[rev-vdW-DF2] W2Mo2SeTe7 (P3m1, no. 156), +1% biaxial strain in the (0001) plane: V/N = 25.3 Å³/atom
[HSE06@PBE] Cs2SnBr3I3 (R3m, no. 160), +1% biaxial strain in the (11-20) plane: theoretical direct gap Eg,dir = 1.421 eV [lab value: unstrained Cs2SnBr3I3 (cubic, Fm-3m): band gap 1.43 eV]
[HSE06@PBE] parascandolaite (potassium magnesium fluoride): theoretical direct gap Eg,dir = 9.433 eV
[DFT (PBE)] Mo3Ag (Pm-3m), on the lattice of Mo3Ni: electronic density of states near the Fermi level (within about 0.2 eV) = 0.559 states/eV per atom, mean Fermi velocity ⟨vF⟩ = 6.864 10⁵ m/s
[LDA+U] HgSnBr6, sheet (remark: doubtful): me* = 0.96 m_0
[DFT (PBE)] Cs2LiMnC6N6 (Fm-3m, no. 225), -3% uniaxial strain along [110], other dimensions held: maximum spin magnetic moment on a single atom = 1.790 μB, energy difference ΔE with respect to the unstrained lattice = 2.079 meV/atom, uniaxial stress σ (positive in tension) = -1.031 GPa
[r2SCAN+D3(BJ)] W2SSeTe2 (P3m1, no. 156): lowest Γ-point phonon frequency excluding acoustic modes (imaginary reported as negative) = 22.69 cm-1
[DFT (r2SCAN)] YMn2Sb2 (P-3m1, no. 164): net spin moment = 0.00 μB per atom
[DFT (PBEsol)] In8P3As5 (Pm, no. 6), Pm order with 50% unlike pairs: V/N = 27.0 Å³/atom
[HSE06+D3(BJ)] La2TaSbO8 (Cm, no. 8), +1% biaxial strain in the (010) plane (remark: doubtful: it includes the strain energy of another functional's geometry): energy difference ΔE with respect to the unstrained lattice = 4.615 meV/atom
[DFT (LDA)] CaPd5 (P6/mmm, no. 191): ρ_calc = 9.317 g/cm³, mean nearest-neighbour distance = 2.683 Å, a-axis length = 5.207 Å, lattice parameter c = 4.343 Å, ⟨d⟩ from the Ca site to its 18 NNs = 3.262 Å [lab value: a = 5.147, c = 4.224 Å (diffraction)]
[GFN1-xTB (tight binding)] 2H-silicon carbide (remark: without LO-TO splitting): highest phonon wavenumber at q = 0 (without LO–TO splitting) = 712 cm-1 [lab value: SiC (3-layer polytype, F-43m): highest zone-centre phonon 795 cm⁻¹ (Raman)]